| compound | space group | system | functional | result | experiment |
|---|---|---|---|---|---|
| cubic Rb2Te | - | - | r2SCAN+rVV10 | ρ 3.26 g/cm3; formation energy with respect to competing phases 8 meV/atom; atomisation energy per atom 2.58 eV per atom | Rb2Te (phase not stated): density 3.62 g/cm³ (pycnometric) |
| GeMn6Ru | Fm-3m, No. 225 | - | DFT-r2SCAN | ρ 7.45 g/cm3; formation energy with respect to competing phases 52 meV/atom; atomisation energy per atom 3.79 eV per atom; density of states at the Fermi level 0.63 per eV per atom | - |
| Li2ReO4 | Cmce | - | DFT-PBEsol | theoretical band-gap energy 0.00 eV | - |
| LuO5ScZr | Cc, No. 9 | - | DFT-r2SCAN | ρ 6.18 g/cm3; atomisation energy per atom 7.28 eV per atom | - |
| MgNi2O6Te | R3, No. 146 | - | a Pourbaix diagram (r2SCAN+U, with tabulated energies of ions and oxides) | peak proportion of atoms other than oxygen and hydrogen passing into solution or the gas phase in the 0.6 to 1.5 V window at pH 14 75 %; volume of O-bearing solid corrosion products normalised to the parent volume where the parent is least stable in the 0.6 to 1.5 V window at pH 14 0.4 | - |
| KPt4SiAs2 | P4/mmm | no spin | DFT-r2SCAN | cell volume per atom 19.9 Å³/atom | - |
| Ni2SiV3 | Fd-3m, No. 227 | - | r2SCAN+rVV10 | cell volume per atom 12.3 Å³/atom | - |
| CoMnO6Tc2 | R3, No. 146 | - | r2SCAN+U | cell volume per atom 11.0 Å³/atom | - |
| Cr2MgMn2O8 | Imm2, No. 44 | - | r2SCAN+U | largest local moment 2.70 μ_B; volume magnetization μ_0M 0.00 T; FM stabilisation energy against the most favourable competing order -2 meV per magnetic atom | - |
| As2O5 | P212121, No. 19 | - | DFT-r2SCAN | net magnetic moment μ 0.00 μB/atom | - |
| Ag2InLi4 | Cmmm, No. 65 | - | DFT-PBEsol | theoretical band-gap energy 0.00 eV | - |
| Ba2BiGdO6 | R-3, No. 148 | - | DFT-PBE | ρ 7.38 g/cm3; formation energy with respect to competing phases -76 meV/atom; atomisation energy per atom 5.26 eV per atom | - |
| LiGdCuI5 | I-4 | - | DFT-r2SCAN | net magnetic moment μ 0.00 μB/atom | - |
| AuCl3Li2 | R-3m, No. 166 | - | DFT-HSE06 | theoretical direct gap E_g^dir 4.73 eV | - |
| Ru2Sm5 | C2/c, No. 15 | - | DFT-PBE | ρ 8.22 g/cm3; formation energy with respect to competing phases -6 meV/atom; density of states at the Fermi level 0.86 per eV per atom | - |
| C15 Fe2Gd | - | - | DFT-r2SCAN | E_form 0.00 eV per atom | formation enthalpy -35 kJ/mol (at 298 K, by solution calorimetry) |
| PbVZr6 | Pm-3, No. 200 | - | DFT-PBE | largest local moment 1.53 μ_B; volume magnetization μ_0M 0.00 T; absolute spin polarisation at the Fermi level 0.0 %; FM stabilisation energy against the most favourable competing order -31 meV per magnetic atom | - |
| AlB2CoO6 | R-3, No. 148 | - | DFT-r2SCAN | cell volume per atom 7.9 Å³/atom | - |
| ordered Ge0.5Si0.5O2 | I-4, No. 82 | - | DFT-HSE06 | net magnetic moment μ 0.00 μB/atom | - |
| perovskite MnO3V | Pnma, No. 62 | - | DFT-r2SCAN | ρ 4.77 g/cm3; atomisation energy per atom 5.67 eV per atom | - |
| As4Eu2IrRu3 | C222, No. 21 | - | DFT-r2SCAN | bulk modulus 84 GPa | - |
| BrCl5Pd3 | P1, No. 1 | - | DFT-HSE06 | theoretical band-gap energy 2.04 eV | - |
| MgZn3Se4 | P-43m | - | DFT-HSE06 | theoretical direct gap E_g^dir 2.69 eV | - |
| Be3K2Se4 | C222, No. 21 | - | DFT-PBE | net magnetic moment μ 0.00 μB/atom | - |
| ordered AgTe0.5SeS0.5 | Cc, No. 9 | - | HSEsol | theoretical direct gap E_g^dir 1.96 eV; theoretical fundamental gap including spin–orbit effects 1.72 eV; ρ 5.97 g/cm3; formation energy with respect to competing phases 9 meV/atom | - |
| ILaMn | P-3m1, No. 164 | double counting: following, kelvin: 600 | PBEsol+DMFT at 600 K, paramagnetic | DMFT spectral gap in the paramagnetic state 0.0 eV; largest long-time local moment (z component, paramagnetic DMFT) 4.2 μ_B; largest single-axis instantaneous local moment from dynamical mean-field theory 4.31 μ_B | - |
| Ge4MnTe5 | Cm, No. 8 | - | DFT-r2SCAN | largest local moment 4.43 μ_B; volume magnetization μ_0M 0.00 T; FM stabilisation energy against the most favourable competing order -34 meV per magnetic atom | - |
| CuS2TlZn | I-4m2, No. 119 | - | DFT-r2SCAN | formation energy with respect to competing phases 65 meV/atom | - |
| B4Ir3La2Os2 | Fmmm, No. 69 | - | DFT-PBE | formation energy with respect to competing phases 20 meV/atom | - |
| H4I4NP | P-1, No. 2 | - | r2SCAN+D4 | E_form -0.29 eV per atom | - |
| GeK2S2Te | C2/m, No. 12 | - | r2SCAN+rVV10 | relative mass taken up as O2 in the first step 1.4 % | - |
| B3CrTa | Cmcm, No. 63 | non-spin-polarized | DFT-PBE | E_form -0.60 eV per atom | - |